Calculated properties

When mercury zinc sulfide (HgZn2S3) (P63mc, hexagonal) is calculated with hybrid DFT (HSE06), the calculated smallest valence-to-conduction band gap at the same k-point is 1.783 eV and the reciprocal of the direction-averaged inverse hole effective mass is 0.465 mₑ.
When Ge2Bi2Se5 (R3m) is calculated with rev-vdW-DF2 (remark: doubtful: the gap is so narrow that the bands may be crossed or inverted), the calculated smallest valence-to-conduction band gap at the same k-point is 0.324 eV.
We ran QSGW on hexagonal diamond Si (P63/mmc) (-1% biaxial strain in the (11-20) plane) and found that its calculated smallest valence-to-conduction band gap at the same k-point is 1.714 eV. Measurements on unstrained Si (phase not stated) find a smallest direct gap of 3.4 eV (4.2 K, at the Γ point).
We ran PBE0-1/3 on potassium tantalum selenide (KTaSe2) (P-6m2, hexagonal) and found that its calculated smallest valence-to-conduction band gap at the same k-point is 2.251 eV.
We ran EV93 on aluminum tantalum oxide (Al3TaO7) (C2221, orthorhombic) and found that its calculated smallest valence-to-conduction band gap at the same k-point is 3.262 eV.
When chalcopyrite GaAgSe2 (at 3 GPa) is calculated with B3PW91, the calculated smallest valence-to-conduction band gap at the same k-point is 1.764 eV. Measurements on GaAgSe2 (chalcopyrite, I-42d) at ambient pressure find a band gap of 1.83 eV (300 K).
We ran hybrid DFT (HSE06) on Sr2GeO4 (P21/m, monoclinic) and found that its calculated smallest valence-to-conduction band gap at the same k-point is 5.349 eV.
When α-SeO2 (+0.75% shear strain between [110] and [001]) is calculated with DFT (r2SCAN), the calculated smallest valence-to-conduction band gap at the same k-point is 4.316 eV.
We ran HISS on HfSe2 (R-3m) and found that its calculated smallest valence-to-conduction band gap at the same k-point is 2.659 eV. Measurements on HfSe2 (1T, P-3m1) find a smallest direct gap of 2.02 eV (reflectivity).
When sodium oxide (Na2O) (Fm-3m, cubic) is calculated with PBE0-1/3, the calculated smallest valence-to-conduction band gap at the same k-point is 4.970 eV.
We ran HISS on Al3In2P3As2 (R3m, rhombohedral) and found that its calculated smallest valence-to-conduction band gap at the same k-point is 2.226 eV.
When La4N2S3 (C2/c) (-1.5% uniaxial strain along [010]) is calculated with hybrid DFT (HSE06), the calculated smallest valence-to-conduction band gap at the same k-point is 2.693 eV.
When magnesium hafnium titanium nitride (Mg2HfTiN4) (P2/m, monoclinic) (+1% uniaxial strain along [001]) is calculated with hybrid DFT (HSE06), the calculated smallest valence-to-conduction band gap at the same k-point is 1.650 eV, the E_strained − E_unstrained is 1.372 meV atom⁻¹ and the tension-positive uniaxial stress is 4.496 GPa.
We ran DFT (LDA) on SrC2N2Se2 (C2/c, monoclinic) (on the lattice of CaC2N2Se2) and found that its calculated smallest valence-to-conduction band gap at the same k-point is 2.972 eV.
When NaLa2CsTe4 (P2/m) (on the lattice of NaLa2TlTe4) is calculated with B3LYP, the calculated smallest valence-to-conduction band gap at the same k-point is 2.692 eV.
When α-V2O5 (Pmmn, orthorhombic) (+1.5% uniaxial strain along [010]) is calculated with PBE0, the calculated smallest valence-to-conduction band gap at the same k-point is 4.479 eV. Measurements on unstrained V2O5 (Pmmn) find a smallest direct gap of 2.3 eV (powder, diffuse reflectance).
When Mg2GeSiAs4 (I-4) is calculated with GW (G0W0 from HSE06), the calculated smallest valence-to-conduction band gap at the same k-point is 2.083 eV.
We ran r²SCAN+D4 on SrO3 (Aea2) (+3% shear strain between [100] and [010]) and found that its calculated smallest valence-to-conduction band gap at the same k-point is 2.886 eV.
We ran HISS on hexagonal Sb2Te (+0.8% uniaxial strain along [1-100]) (remark: doubtful) and found that its calculated smallest valence-to-conduction band gap at the same k-point is 0.213 eV.
We ran DFT (LDA) on ZrSSe (P3m1, trigonal) (+3% biaxial strain in the (0001) plane) and found that its calculated smallest valence-to-conduction band gap at the same k-point is 0.915 eV.
We ran HSE06+D3(BJ) on 1T-TiS2 (+1% uniaxial strain along [11-20]) and found that its calculated smallest valence-to-conduction band gap at the same k-point is 1.003 eV, its E_strained − E_unstrained is 0.911 meV atom⁻¹ and its tension-positive uniaxial stress is 1.617 GPa.
When GaInO3 II (+1.5% shear strain between [0001] and [11-20]) is calculated with HSE12, the calculated smallest valence-to-conduction band gap at the same k-point is 4.033 eV. Measurements on unstrained GaInO3 (β-Ga2O3 type, C2/m) find a band gap of 3.3 eV (approximate).
We ran hybrid DFT (HSE06) on magnesium beryllium selenide (Mg2BeSe3) (Cc, monoclinic) (on the lattice of Mg2BeS3) and found that its calculated smallest valence-to-conduction band gap at the same k-point is 3.791 eV.
When strontium calcium hafnium nitride (SrCaHf2N4) (P4mm, tetragonal) is calculated with DFT (LDA), the calculated smallest valence-to-conduction band gap at the same k-point is 1.440 eV.
When lithium scandium tin oxide (LiScSn2O6) (R3, rhombohedral) is calculated with N12, the calculated smallest valence-to-conduction band gap at the same k-point is 2.972 eV.
We ran WC on barium zirconium oxide (Ba4Zr3O10) (I4/mmm, tetragonal) and found that its calculated smallest valence-to-conduction band gap at the same k-point is 3.263 eV.
When YSF (Pnma, orthorhombic) (-3% biaxial strain in the (001) plane) is calculated with hybrid DFT (HSE06), the calculated smallest valence-to-conduction band gap at the same k-point is 4.487 eV.
We ran HISS on Zn3PbTeSe3 (Pm, monoclinic) and found that its calculated smallest valence-to-conduction band gap at the same k-point is 2.618 eV, its reciprocal of the direction-averaged inverse hole effective mass is 0.666 mₑ, its Voigt–Reuss–Hill shear modulus is 14.21 GPa, its polycrystalline Young's modulus (Hill) is 38.56 GPa, its ν (Hill average) is 0.357 and its aggregate compressional wave velocity V_P is 3.282 km s⁻¹.
We ran DFT (r2SCAN) on Zn2SiO4 (Imma, orthorhombic) and found that its calculated smallest valence-to-conduction band gap at the same k-point is 2.914 eV. Measurements on Zn2SiO4 (willemite, R-3) find a band gap of 5.4 eV.
We ran hybrid DFT (HSE06) on Rb2SeCl4IBr (I4mm, tetragonal) (+0.75% shear strain between [100] and [001]) and found that its calculated smallest valence-to-conduction band gap at the same k-point is 2.803 eV.
We ran r²SCAN+rVV10 on lead cadmium tin sulfide (Pb3CdSnS5) (R3m, rhombohedral) (+0.5% uniaxial strain along [0001]) and found that its calculated smallest valence-to-conduction band gap at the same k-point is 0.549 eV.
We ran HSEsol on Mg5Se2Te3 (I-4m2) (-1.6% uniaxial strain along [001]) and found that its calculated smallest valence-to-conduction band gap at the same k-point is 2.972 eV.